Task: estimate the r2SCAN+U result for CrPtYO₅ [#14].
Answer: mean atomic volume 11 Å³ per atom

In the lab, NbO2 (I41/a) shows a volume of 11.68 Å³/atom (diffraction).
Task: estimate the r2SCANh result for NbO₂ [#81].
Answer: mean atomic volume 15 Å³ per atom

Task: estimate the DFT-r2SCAN result for NbIn₂O₃ [#191].
Answer: mean atomic volume 21 Å³ per atom

Q: What does DFT-r2SCAN give for Ca4TiO5 [R-3m]?
A: The mean atomic volume is 13 Å³ per atom.

Task: estimate the r2SCAN+U result for VRbO₂ [#46].
Answer: mean atomic volume 17 Å³ per atom

Q: What does r2SCAN+U give for ReMo₃O₁₂ [#157]?
A: The mean atomic volume is 15 Å³ per atom.

Task: estimate the r2SCAN+rVV10 result for VGa₂CoTe₆ [#5].
Answer: mean atomic volume 26 Å³ per atom

Q: What does r2SCAN+rVV10 give for Sn₂AuSiAs₃ [#7]?
A: The mean atomic volume is 23 Å³ per atom.

Q: What does DFT-r2SCAN give for Sn₄MnTi [#180]?
A: The mean atomic volume is 22 Å³ per atom.

Q: What does DFT-r2SCAN give for PmPb₃NaO₅ [#51]?
A: The mean atomic volume is 21 Å³ per atom.

Task: estimate the r2SCAN+rVV10 result for Pd₂S [#141].
Answer: mean atomic volume 16 Å³ per atom

Q: What does DFT-r2SCAN give for BaSiBi [#1]?
A: The mean atomic volume is 37 Å³ per atom.

Task: estimate the r2SCAN+U result for WTiMn₂O₆ [#14].
Answer: mean atomic volume 11 Å³ per atom

Q: What does DFT-r2SCAN give for Co₃Fe₂Ge [#164]?
A: The mean atomic volume is 12 Å³ per atom.

Task: estimate the DFT-HSE06 result for CsTiS2 [I-4m2].
Answer: mean atomic volume 29 Å³ per atom

Measurements on P2Se5 (P21/c) find a volume of 26.97 Å³/atom (295 K, diffraction).
Task: estimate the DFT-r2SCAN result for P₂Se₅ [#2] (treated as non-magnetic).
Answer: mean atomic volume 30 Å³ per atom